Calculated properties

Compound, Symmetry, Case, experimental value, Method, Remark, Volume [Å^3/atom]
monoclinic Ga6PAs2Sb3, Pm, -0.5% axial strain in the [010] direction, -, PET-OMat-S (machine-learned potential), -, 26.3
trigonal titanium molybdenum carbide (TiMoC), P3m1, "biaxial ε∥ = +1.2%, (10-10) plane", -, PBE, "doubtful: the cells may differ in a second way, such as a distortion that only some of them made, so their differences needn't come from the stated change", 12.8
orthorhombic SrPbAsBr, Pmm2, -, -, PBE+D3(BJ), -, 42.2
rock-salt PbS, Fm-3m, -, volume 26.15 Å³/atom (diffraction), PET-OMAD-S (machine-learned potential), -, 25.7
Li2O, Pn-3m, -, Li2O (Fm-3m): volume 8.22 Å³/atom (diffraction), PBE+U, -, 12.1
orthorhombic In2Ga intermetallic, Fmmm, Fmmm ordering, -, SevenNet-0 (machine-learned potential), -, 25.0
alpha-Sn, Fd-3m, -0.5% biaxial strain in the (001) plane, unstrained Sn (Fd-3m): volume 34.19 Å³/atom (diffraction), GFN1-xTB (tight binding), -, 34.3
hexagonal AuAg2Bi intermetallic, P-6m2, -, -, PBEsol, -, 20.4
cubic Cs3Sb, Fm-3m, -, -, r2SCAN, -, 49.0
rock-salt NbC, Fm-3m, -, volume 11.16 Å³/atom (diffraction), LDA, -, 10.9
cubic double perovskite Sr2MnWO6, -, -, Sr2MnWO6 (P21/c): volume 12.92 Å³/atom (diffraction), PBEsol, doubtful, 12.3
monoclinic Sn2ZrGeS4Se4, C2, -, -, SCAN, -, 29.7
trigonal Cd4S3Se, P3m1, -, -, PET-OMat-S+D3(BJ) (machine-learned potential), -, 26.0
cubic BaNbPt4 intermetallic, F-43m, -, -, PBEsol, -, 18.5
rhombohedral indium gallium arsenide (In2Ga3As5), R3m, "biaxial ε∥ = +1%, (0001) plane", -, GFN1-xTB (tight binding), -, 25.2
tetragonal zinc tin sulfide (ZnSnS2), P4mm, pressure: 1 GPa, -, LDA, -, 20.0
tetragonal CuPt intermetallic, P4/mmm, -, -, PET-MAD-S 1.6 (machine-learned potential), -, 13.5
monoclinic Nb2W2Mo intermetallic, Cm, "biaxial ε∥ = -1.5%, (001) plane", -, PET-OMat-S (machine-learned potential), -, 16.6
cubic Li2PdGa intermetallic, F-43m, -, -, PBE, -, 14.2
orthorhombic Ni2GaBi intermetallic, Pmn21, "biaxial ε∥ = -1.6%, (001) plane", -, MACE-MPA-0 (machine-learned potential), -, 16.1
delta-TaNi3, -, -, volume 12.34 Å³/atom (diffraction), EAM (force field), -, 11.9
wurtzite AlN, -, -, volume 10.43 Å³/atom (diffraction), LDA, -, 10.3
orthorhombic GaAlNAs, Pmm2, -, -, LDA, -, 15.7
HfMoSi2C4, P3m1, -, -, PBE, -, 12.5